DFT results

Formula  Space group  Case  Functional  Remark  Result  experimental value
monoclinic Cd1 Ga4 Sb4 Se1  Cm, #8  -  SevenNet-0 (machine-learned potential)  without LO-TO splitting  highest zone-center phonon 191 cm⁻¹  -
trigonal Al1 In2 N3  P3m1, #156  +1% uniaxial strain along [0001]  PBEsol  -  volume 13.8 Å³ per atom  -
Pr2Hf2O5S2  I4/mmm  -  HSE06  -  magnetic moment 0.36 μB per atom  -
tetragonal P2 Sc1 Ti3  I4mm, #107  -  r2SCAN  -  density 4.440 g/cm³; mean distance to the nearest neighbour 2.610 Å; lattice constant a 3.650 Å; lattice constant c 14.06 Å; mean distance from the Sc site to its 5 nearest neighbours 2.656 Å  -
matlockite-type GdOCl  -  -3% uniaxial strain along [001]  r2SCAN  -  volume 17.2 Å³ per atom  -
monoclinic In1 N8 Sc1 Y6  P2/m, #10  -  MACE-MPA-0 (machine-learned potential)  -  bulk modulus 156 GPa  -
Bi2InS4I  C2/m  -  r2SCAN  -  shortest distance from I to its first shell of neighbours 3.432 Å; longest distance from I to its first shell of neighbours 4.205 Å  -
tetragonal In3 Sr1 Zn1  I4mm, #107  -  PBEsol  -  density of states within about 0.2 eV of the Fermi level 0.261 states/eV per atom  -
monoclinic Co7 Nb2  C2/m, #12  -  PBEsol  -  shortest distance from Nb to its first shell of neighbours 2.630 Å  -
orthorhombic Mn1 S4 Y2  Cmc2₁, #36  no spin  PBEsol  -  volume 18.1 Å³ per atom  -
corundum-type In₂S₃  -  +0.5% uniaxial strain along [11-20]  PBEsol  -  hole mass (harmonic mean over directions) 0.666 m_e; energy relative to the unstrained cell 0.124 meV/atom; uniaxial stress, positive in tension 0.387 GPa  -
tetragonal Ge1 Mg2 O4  I4̄2d, #122  -1.5% biaxial strain in the (001) plane  r2SCAN  -  volume 11.9 Å³ per atom  unstrained Ge1 Mg2 O4 (Fd-3m): volume = 10.01 Å³/atom (diffraction)
KAlTe2  Immm  -  AM05  doubtful: it includes the strain energy of another functional's geometry  formation energy -0.74 eV per atom  -
rhombohedral Co7 Nb3 Ni1 Ti1  R3m, #160  -  PBEsol  -  formation energy -0.24 eV per atom  -
tetragonal Te4 Ti5  I4/m, #87  at 0.5 GPa  r2SCAN+rVV10  -  calculated band gap 0.00 eV  -
triclinic C1 F5 N1 S2  P1̄, #2  +1% biaxial strain in the (100) plane  r2SCAN+D3(BJ)  -  electron effective mass 3.26 electron masses  -
orthorhombic O4 Ru1 Si1  Cmmm, #65  -  PBEsol  -  calculated band gap 0.00 eV  -
orthorhombic Hg1 Se1 Te1 Zn1  Pmm2, #25  -  Stillinger-Weber (force field)  -  bulk modulus 56 GPa  -
cubic Cr2 Cu1 Te4  Fd3̄m, #227  spins tetrahedral  PBEsol  -  density of states within about 0.4 eV of the Fermi level 0.428 states/eV per atom; largest spin moment on one atom 2.762 μB; energy relative to the parallel start 92.22 meV per Cr atom  Cr2 Cu1 Te4 (spinel, Fd-3m): ordered moment = 1.982 μB (for Cr, 298 K, B site)
triclinic C₄H₁₂F₄O₂S₂Sn₂  P1̄, #2  -  r2SCAN+D3(BJ)-ATM  -  volume 11.6 Å³ per atom  volume = 11.90 Å³/atom (100 K, diffraction)
VCo4Ga3  Cmcm  -  SevenNet-0 (machine-learned potential)  -  volume 12.0 Å³ per atom  -
CuO  Cmce  +0.75% shear strain between [010] and [100]  r2SCAN+rVV10  -  calculated band gap 0.00 eV  -
orthorhombic Ag1 Au2 Bi2 Ni3  Amm2, #38  on the lattice of Ni3Au2AgSn2  PBEsol  -  density of states within about 0.2 eV of the Fermi level 0.509 states/eV per atom  -
monoclinic Pb2 S1 Sn1 Sr1 Te3  Pm, #6  -2% uniaxial strain along [100]  LAK  -  hole mass (harmonic mean over directions) 0.144 m_e  -